## Cu6ZnGe (P-6m2, No. 187)
LDA (VWN) results
density of states within about 0.2 eV of the Fermi level: 0.307 states/eV per atom

## 1T-SnSe2 (P-3m1), +0.5% uniaxial strain along [1-100]
LDA results
energy relative to the unstrained cell: 0.189 meV/atom
uniaxial stress, positive in tension: 0.488 GPa

## Li3Ag3Cl5Br (P3m1)
PBE+D3(BJ) results
computed smallest direct gap: 1.563 eV

## B6N5P (Cm, No. 8), +1% biaxial strain parallel to (010)
GFN1-xTB (tight binding) results
remark: doubtful
hole mass (harmonic mean over directions): 0.586 m_e

## WMoTe4 (P-6m2, No. 187), uniaxially strained by +1.6% along [1-100]
rVV10 results
energy relative to the unstrained cell: 2.174 meV/atom
uniaxial stress, positive in tension: 1.638 GPa

## fcc Ni
PBE results
lattice constant a: 3.517 Å
density: 8.960 g/cm³
mean distance to the nearest neighbour: 2.487 Å
experiment: a = 3.52 Å (cubic, 300 K), density 8.9 g/cm³ (fibre)

## GaS, freestanding sheet, both in-plane lattice constants changed by +4.5%
LDA results
ionization energy: 6.26 eV

## BaSr2VAs3 (Cmce)
PBE results
net magnetic moment: 0.29 μB/atom

## Cd6S5Se (P3m1, No. 156)
HSE06@PBE results
computed band gap: 1.71 eV

## NaAgSe (P4/nmm, No. 129)
B3LYP results
computed band gap: 1.36 eV

## LiMnF4 (I41/amd)
PBE+U results
remark: not the ground state
net magnetic moment: 0.67 μB/atom

## β-tridymite SiO2 (P6_3/mmc, No. 194)
PBE0@PBE results
computed band gap: 7.84 eV
experiment: SiO2 (phase not stated): band gap 9.0 eV (300 K)

## Fe2Ni (P-3m1), +1.5% biaxial strain in the (10-10) plane, other dimensions held
PBEsol results
net magnetic moment: 1.93 μB/atom

## Y3NiB7 (Cmcm, No. 63)
PBE results
net magnetic moment: 0.00 μB/atom

## TiVSi4 (P2/c, No. 13)
r2SCAN results
density of states within about 0.4 eV of the Fermi level: 0.359 states/eV per atom

## CdS (P6_3mc, No. 186), at p = 1.5 GPa
LDA results
volume: 23.2 Å³/atom
experiment: CdS (F-43m) at ambient pressure: volume 24.81 Å³/atom (diffraction)